Compound  Symmetry  System  Functional  Remark  Result  measured
Nb4Zn2AgAl6Si3  No. 25  -  PW91  doubtful: it includes the strain energy of another functional's geometry  E_mix (ref. Nb4Zn3Al6Si3 and Nb4Ag3Al6Si3, both Pmm2) 23.35 meV/atom  -
VWMoSi6(100) surface  No. 42  9.1 Å film  PBE  -  γ_surf 2.16 J/m²  -
cubic cesium silver bismuth bromide  -  -  PBEsol  -  ε_s 15.0  -
rock salt cadmium sulfide  No. 225  Cd-site In, 1 in 16  PET-OMat-S (machine-learned potential)  -  ΔE_sub -0.09 eV  -
FeCoNi(100) surface  No. 12  6.0 Å film  PBEsol  -  mean nearest-neighbour (NN) spacing 2.444 Å; extent of the slab's atomic coordinates along the surface normal 3.998 Å; separation of the closest pair of atoms 2.435 Å  -
ZrTiSi4  F222  (110) surface, 6.4 Å film  r2SCAN  -  electron work function 3.99 eV  -
Zn6Al3GaO12  No. 6  -  SevenNet-l3i5 (machine-learned potential)  -  E_form -1.95 eV atom⁻¹  -
HfZrSi2  No. 31  neutral Zr-site vacancy, 32-atom cell, from the pure elements  PBEsol  -  defect formation energy 4.12 eV  -
HfN  Fm-3m  -  LDA  -  lattice parameter a 4.446 Å  a = 4.52 Å (experimental value quoted from Structure Reports)
W3S5Se  Cm  -  GLLB-SC  doubtful  conduction-band effective mass 0.57 m_e  -
Cs2RbSn3Br9  P-3m1  -  SevenNet-0 (machine-learned potential)  doubtful: the cell and its end members may not have kept one structure  E_mix (ref. CsSnBr3 and RbSnBr3, both Pm-3m) -0.055 meV/atom  -
TiGeSi(110) surface  No. 22  4.3 Å film  PBE  -  electron work function 3.80 eV  -